Lattice constant a: calculated and measured

δ-MgB2H8: expt.: 5.436 Å (δ) | calculated: DFT-r2SCAN 5.767 Å
Cs2KYCl6 (Fm-3m): expt.: 11.128 Å (elpasolite (cubic K2NaAlF6 type), powder X-ray diffraction) | calculated: DFT-r2SCAN 11.19 Å; DFT-PBEsol 11.09 Å
Na6CdS4 (P63mc): expt.: 9.124 Å (hexagonal) | calculated: DFT-r2SCAN 9.106 Å
anti-K2NiF4-type Ba4Bi2O: expt.: 5.266 Å (single crystal, 298 K, single-crystal X-ray diffraction) | calculated: DFT-HSE06 5.298 Å; DFT-PBEsol 5.29 Å
KMo3Te3 (P63/m): expt.: 9.597 Å | calculated: DFT-PBEsol 9.568 Å; DFT (LDA) 9.391 Å
CaCu5-type ThNi5: expt.: 4.92 Å (Zn5Ca type); 4.921 Å (CaCu5 type, X-ray diffraction); 4.929 Å (diffraction); 4.926 Å (diffraction) | calculated: DFT-PBEsol 4.87 Å
CsCu4Se3 (P4/mmm): expt.: 4.09 Å | calculated: DFT (LDA) 3.933 Å; DFT-PBEsol 3.992 Å; DFT-r2SCAN 4.073 Å
trirutile-type NiSb2O6: expt.: 4.63 Å (trirutile); 4.63 Å (50 K, neutron powder diffraction); 4.641 Å (tetragonal trirutile, powder X-ray diffraction) | calculated: DFT-HSE06 4.656 Å
Cu3TaSe4 (P-43m): expt.: 5.662 Å (powder, X-ray diffraction); 5.664 Å (powder); 5.661 Å (single crystal, 298 K, single-crystal X-ray diffraction); 5.66 Å (powder, X-ray diffraction) | calculated: DFT-r2SCAN 5.586 Å; DFT-PBEsol 5.602 Å
β-BaFe2S4 (I4/m): expt.: 7.678 Å (β) | calculated: DFT-PBE 7.725 Å
Ru7B3 (P63mc): expt.: 7.465 Å (D10_2 (Fe3Th7 type)); 7.469 Å (Th7Fe3 type) | calculated: DFT-r2SCAN 7.461 Å
CeSn3 (Pm-3m): expt.: 4.711 Å (cubic) | calculated: DFT-PBE 4.719 Å; revPBE+D3 4.629 Å; PBE0 4.743 Å; DFT-r2SCAN 4.724 Å; DFT-PBEsol 4.634 Å; DFT (LDA) 4.601 Å; DFT-HSE06 4.746 Å; r²SCAN+rVV10 4.694 Å